Calculated properties

TlNa4Cl4Br (space group R-3m), (11-20) facet, 4.1 Å thick by DFT-PBEsol → E_vac − E_VBM 6.32 eV
2H-NbLiS2 (space group P6_3/mmc), (11-20) facet, 6.7 Å thick by DFT-PBE → E_vac − E_VBM 4.05 eV
indium phosphide (InP), (110) facet, 4.2 Å thick by HSE06@PBE → E_vac − E_VBM 5.81 eV [measured: ionisation energy 5.85 eV ((110) face, photoemission)]
bronze-phase titanium dioxide, (100) facet, 17.3 Å thick by revPBE → E_vac − E_VBM 7.32 eV [measured: TiO2 (anatase, I41/amd): ionisation energy 7.3 eV (valence band maximum relative to vacuum)]
pyrite-type tin dioxide (space group Pa-3), (001) facet, 5.1 Å thick by PBE+D3 → E_vac − E_VBM 7.48 eV [measured: SnO2 (P42/mnm): ionisation energy 7.9 eV]
HfO2, (100) film, about 10 Å thick, with S for the outermost O by HSE06@PBE → E_vac − E_VBM 7.21 eV
Mo2S3Te, isolated sheet by WC (remark: doubtful) → E_vac − E_VBM 5.92 eV
GeBiSbTe4 (space group R3m), sheet, 1 layer by DFT (LDA) → E_vac − E_VBM 5.15 eV
gallium phosphide (GaP), (110) thin film, film thickness ~10 Å by DFT-PBEsol → E_vac − E_VBM 5.32 eV
Sb4SSe3Te2 (space group Cm), isolated sheet, 1-layer-thick film by r2SCAN+rVV10 (remark: doubtful) → E_vac − E_VBM 5.79 eV
LiAsSe2 (space group C2/m), (110) facet, 5.4 Å thick by HSE06@PBE → E_vac − E_VBM 5.34 eV
NaSbTe2 (space group P3m1), (11-20) surface, 15.6 Å film by HSE06@PBE (remark: doubtful: the cells may differ in a second way, such as a distortion that only some of them made, so their differences needn't come from the stated change) → E_vac − E_VBM 5.42 eV